Sc2(CN2)3 in R-3c; HSE06; calculated band gap: 4.67 eV
cubic perovskite ZrBaO3; HSE06; calculated band gap: 4.72 eV [lab value: band gap 4.97 eV (powder, 295 K, diffuse reflectance)]
aluminum sulfide Al2S3 in Cc, monoclinic; r²SCAN; calculated band gap: 3.05 eV [lab value: Al2S3 (wurtzite): band gap 4.1 eV (298 K)]
Tl2HgS4 in P212121; HSE06; calculated band gap: 1.27 eV
strontium rhodium aluminum silicide SrRhAl4Si2 in R-3m, rhombohedral; r²SCAN; calculated band gap: 0.00 eV
BeSiP2 in P-4m2, tetragonal; r²SCAN; calculated band gap: 1.22 eV
niobium nickel hydride NbNiH3 in Cmcm, orthorhombic; r²SCAN; calculated band gap: 0.00 eV
VTaCu4Li2S8 in P-42m, tetragonal; HSE06; calculated band gap: 2.02 eV
Na2SbAsSe4 in P-1; HSE06; calculated band gap: 1.17 eV
(C2H6)(CH4)(HCl)2(PCl2F) in P1, triclinic; HSE06; calculated band gap: 6.07 eV
NbZrO3N in P2_1/c, monoclinic; HSE06; calculated band gap: 2.78 eV
Mg12Se2S21 in P3, trigonal; HSE06; calculated band gap: 3.47 eV